- V6PtSi (Pm-3): PET-OMat-S (machine-learned potential) longitudinal speed of sound in a polycrystal 6.208 km/s, transverse speed of sound in a polycrystal 3.332 km/s, elastic Debye temperature 466.1 K
- CsSnCl2Br perovskite (P4/mmm): HSE06@PBE computed band gap 1.06 eV; vs experimental value: CsSnCl2Br (alloy, Pm-3m): band gap = 2.42 eV (diffuse reflectance)
- palladium (Fm-3m): DFT (LDA) density of states within about 0.2 eV of the Fermi level 2.063 states/eV per atom, mean Fermi velocity 3.087 10⁵ m/s, shear modulus (Hill average) 55.09 GPa, Young's modulus (Hill average) 153.2 GPa, elastic constant C11 270.8 GPa, elastic constant C12 212.5 GPa; vs experimental value: shear modulus = 43 GPa (polycrystal), Young's modulus = 112 GPa (in tension), C11 = 222.13 GPa (single crystal, 293 K, ultrasonic), C12 = 176.04 GPa (fcc, single crystal, 300 K, adiabatic)
- Rh3Ni2B4 (P63/mmc): DFT-PBE largest spin moment on one atom 0.000 μB
- K2ClBr (R-3m), +1% biaxial strain in the (0001) plane: DFT (LDA) hole mass (harmonic mean over directions) 1.398 m_e, energy relative to the unstrained cell 0.336 meV/atom, mean in-plane stress, positive in tension 0.247 GPa
- SrCaS2 (P4/mmm): PBEsol+D3 elastic constant C13 18.42 GPa, elastic constant C33 137.2 GPa, elastic constant C44 28.56 GPa, Poisson's ratio (Hill average) 0.229, longitudinal speed of sound in a polycrystal 5.776 km/s, transverse speed of sound in a polycrystal 3.424 km/s
- CaB2PtO6 (R-3), +1.5% equibiaxial strain in (10-10): DFT-PBE energy relative to the unstrained cell 2.699 meV/atom, mean in-plane stress, positive in tension 2.913 GPa
- CrPC (R-3m): DFT (LDA) density of states within about 0.2 eV of the Fermi level 0.692 states/eV per atom
- Li (Im-3m): AM05 computed band gap 0.00 eV; vs experimental value: band gap = 0 eV (bcc, a metal, no gap)
- GeAsSe, sheet: HSE06@PBE ionization energy 6.18 eV
- Zr3S2Se4, 2D sheet: DFT (r2SCAN) (remark: doubtful) electron affinity 5.13 eV
- β-silver iodide: MACE-MPA-0+D3(BJ) (machine-learned potential) bulk modulus 30 GPa; vs experimental value: bulk modulus = 24 GPa (295 K)